Simulation summary

* AgGaTe2 (I-42d): optB88-vdW formation energy per atom -0.24 eV per atom [experiment: formation enthalpy -140.2 kJ/mol]
* galena (lead sulfide) (Fm-3m): revPBE (remark: of the electrons alone, at long wavelengths) optical index n 3.82, birefringence Δn 0.000 [experiment: refractive index 4.29 (at 619.9 nm)]
* LaPO4 (P21/c): HSE06+D3 total (electronic + ionic) dielectric constant 11.3 [experiment: static permittivity 11.1 (ceramic, at microwave frequency)]
* cubic uranium dioxide: BEEF-vdW C33 344 GPa, C44 57.8 GPa, C66 57.8 GPa [experiment: C44 64.1 GPa (cubic, single crystal, 298 K)]
* Li3N (P6/mmm): BLYP calculated energy gap 1.35 eV [experiment: band gap 2.2 eV (300 K)]
* CsTa3O6(SeO3)2 (P-3m1): revPBE cell parameter a 5.620 Å, c 11.337 Å [experiment: a = 5.515, c = 10.571 Å (293 K, diffraction)]
* CsBa2SnS4Cl (P2_1/c): DFT (r2SCAN) cell volume per atom 31.7 Å³/atom [experiment: volume 30.44 Å³/atom (153 K, diffraction)]
* zinc-blende boron arsenide: optB88-vdW calculated energy gap 1.31 eV [experiment: band gap 1.81 eV (cubic)]
* cobalt antimonate (P4_2/mnm): rev-vdW-DF2 cell parameter a 4.688 Å, c 9.461 Å [experiment: a = 4.65, c = 9.276 Å (trirutile)]
* CsMnBr3 (P63/mmc): BEEF-vdW formation energy per atom -1.38 eV per atom
* Bi4GeTe7 (P-3m1): revPBE+D3 cell volume per atom 31.5 Å³/atom
* AlB2-type scandium diboride: DFT (LDA) formation energy per atom -0.92 eV per atom [experiment: formation enthalpy -63.3 kcal/mol (298 K)]
* gamma-copper(I) bromide (F-43m): r2SCAN+rVV10 orientation-averaged shear modulus G 10.5 GPa, Young's modulus (isotropic average) 29.6 GPa, isotropic Poisson's ratio 0.408, C11 61.0 GPa, C12 49.7 GPa, C13 49.7 GPa [experiment: C11 43.5 GPa, C12 34.9 GPa]
* γ-titanium aluminide (P4/mmm): AM05 cell volume per atom 15.8 Å³/atom
* ruthenium dioxide (Pa-3): vdW-DF-cx cell volume per atom 9.4 Å³/atom [experiment: RuO2 (P42/mnm): volume 10.46 Å³/atom (diffraction)]
* KAg2SbS4 (I-42m): rVV10 formation energy per atom -0.41 eV per atom
* CrB-type niobium monoboride (Cmcm): vdW-DF3-opt2 cell volume per atom 11.3 Å³/atom [experiment: volume 11.39 Å³/atom (diffraction)]
* cubic barium fluoride (Fm-3m): vdW-DF2 orientation-averaged shear modulus G 23.0 GPa, Young's modulus (isotropic average) 60.4 GPa, isotropic Poisson's ratio 0.315, C11 85.6 GPa, C12 38.8 GPa, C13 38.8 GPa [experiment: shear modulus 25.5 GPa, Young's modulus 66.8 GPa (298 K, Hill average of single-crystal elastic constants), Poisson's ratio 0.31 (cubic, polycrystal, 293 K), C11 91.99 GPa (single crystal, 298 K), C12 41.57 GPa (single crystal, 298 K)]
* ordered Ba0.6Sr0.4TiO3 (C2/m): DFT-PBEsol cell parameter a 16.705 Å, length of lattice vector b 5.573 Å, c 6.826 Å
* Ba3Zr2S7 (P42/mnm), on the r2SCAN+rVV10 structure: PBE0 calculated smallest direct band-gap energy Eg,dir 2.33 eV [experiment: band gap 1.28 eV (single crystal, 295 K, photoluminescence peak)]
* PdGa (P2_13): PBE0 cell volume per atom 14.8 Å³/atom [experiment: volume 14.68 Å³/atom (295 K, diffraction)]
* calcium hexaboride (Pm-3m): optB88-vdW orientation-averaged shear modulus G 85.1 GPa, Young's modulus (isotropic average) 215 GPa, isotropic Poisson's ratio 0.264, C11 437 GPa, C12 9.9 GPa, C13 9.9 GPa [experiment: Young's modulus 451 GPa (298 K)]
* phosphorus pentaselenide (P2_1/c), geometry: r2SCAN-rVV10: G₀W₀@r2SCAN, plus r2SCAN's shift by spin-orbit coupling calculated smallest direct band-gap energy Eg,dir 2.33 eV
* LaPt (Cmcm): DFT (r2SCAN) cell parameter a 3.992 Å, length of lattice vector b 11.156 Å, c 4.557 Å [experiment: a = 3.974, b = 11.037, c = 4.558 Å (on the paper's own axes)]
* rock-salt potassium fluoride: PBE+D3 ion-clamped dielectric constant 1.99 [experiment: electronic permittivity 1.9 (square of refractive index)]
* zircon-type YAsO4 (I41/amd): RPBE formation energy per atom -2.21 eV per atom
* La10OSe14 (I4_1/acd): hybrid DFT (HSE06) calculated energy gap 2.30 eV
* chalcopyrite manganese germanium diphosphide: rev-vdW-DF2 formation energy per atom -0.07 eV per atom
* Li2B4O7 (I41cd): r2SCAN+D4 C33 48.0 GPa, C44 58.1 GPa, C66 57.6 GPa [experiment: C33 55.4 GPa (tetragonal), C44 57.3 GPa (tetragonal), C66 46.4 GPa (tetragonal)]
* HfAu (P4/nmm): rVV10 cell parameter a 3.533 Å, c 6.415 Å [experiment: a = 3.46 Å (TiCu type (B11))]
* O'3-sodium nickel oxide (C2/m): PBE+U spin moment of nickel 1.23 μ_B [experiment: ordered moment 1 μB (monoclinic Jahn-Teller distorted layered structure, powder, for Ni, neutron diffraction)]
* lead chlorapatite (Pb5(PO4)3Cl): DFT (r2SCAN) cell parameter a 10.041 Å, c 7.312 Å [experiment: a = 9.95, c = 7.32 Å (pyromorphite)]